Compound  Symmetry  Case  Theory  Remark  Magnetic moment [μB per atom]  experiment
MnAs  P63/mmc  started as wurtzite  MS2  not the ground state  1.9  saturation moment per atom 1.7 μB (NiAs type, extrapolated to 0 K, magnetization)
CdI2-type FeCl2  -  -2% biaxial strain in the (0001) plane  rev-vdW-DF2  -  1.3  unstrained FeCl2 (R-3m): saturation moment per atom 1.467 μB (single crystal, in a saturating field, 4.2 K, saturation magnetisation above the metamagnetic transition)
L12 MnPt3  -  -  PBEsol  -  1.0  net moment 1.01 μB/atom (give or take 0.08, on a bulk sample)
monoclinic V6O13  C2/m, no. 12  -1.5% biaxial strain in the (001) plane  HSE03  -  0.2  -
Ca3Ce3CdPb  R-3m  -  PBEsol  -  0.3  -
monoclinic TiTa3O8  P2/m, no. 10  -  r²SCAN  -  0.1  -
hexagonal GdZnTl  P6_3/mmc, no. 194  -  PBE  -  2.5  -
Zr2VRu3Si3  Amm2  -1.5% uniaxial strain along [100]  PBEsol  doubtful  0.1  -
Bi2Cr2Al2O9  Pbam  -  r²SCAN  -  0.0  -
cubic FeCuIr4Se8  F-43m, no. 216  -  PBEsol  not the ground state  0.3  -
Fe3CoPt3Ni5  Pmm2  -  optB86b-vdW  -  1.2  -
orthorhombic CrTi2HfN4  Pmmm, no. 47  +1% biaxial strain in the (001) plane  rVV10  -  0.2  -
orthorhombic YCoCu  Imma, no. 74  -  PBE  -  0.2  -
hexagonal EuGe2  P6/mmm, no. 191  -  PBE  -  2.3  -
monoclinic CdNiCl4  C2/m, no. 12  -  LDA  -  0.3  -
Ni2MnFe  P4/mmm  -  revPBE  -  1.9  -
super-tetragonal BiFeO3  -  +0.8% biaxial strain in the (001) plane  mBJ  -  0.0  BiFeO3 (perovskite): saturation moment per atom 0.01 μB (in a saturating field, 5 K, weak ferromagnetism of canted antiferromagnet, epitaxial film, SQUID magnetometry)
trigonal Ta3VTe8  P3m1, no. 156  -  revTPSS  -  0.1  -
MnCoNi2  Pmmm  -4.5% uniaxial strain along [001]  r²SCAN  -  0.0  -
Tl2V3BiO8  C2/m  -  r²SCAN  -  0.0  -
rhombohedral SrTi2B2O7  R32, no. 155  +3% uniaxial strain along [11-20]  LDA+U  -  0.2  -
MnZnTe2  R-3m  -  r²SCAN  -  1.1  -
Bi2RuAlO6  Fm-3m  at 6 GPa  LDA  doubtful  0.0  -
orthorhombic Mn2FePtNi4  Pmm2, no. 25  -  r²SCAN  -  1.7  -
cubic LiPbTiH6  F-43m, no. 216  +1% biaxial strain in the (001) plane  PBE  -  0.1  -
Fe2Co3Pt3  P-4m2  -  PBEsol  -  1.5  -
NiClI  -  nanosheet, +0.5% biaxial strain in its plane  HSE03  -  0.7  -
rhombohedral NiFe  R-3m, no. 166  +1% uniaxial strain along [0001]  PBEsol  -  1.6  unstrained NiFe (alloy, Fm-3m): saturation moment per atom 1.64 μB (magnetic induction)
Ti2TaVS8  Cmm2  +0.5% biaxial strain in the (100) plane  PBE  -  0.1  -
H2MnO2  -  nanosheet, +1% biaxial strain in its plane  HSE06  -  1.0  -
tetragonal CoNiSn2  P4/mmm, no. 123  -  LDA  -  0.1  -
Cs2CuFeF6  P-3m1  -  PBE+U  -  0.5  -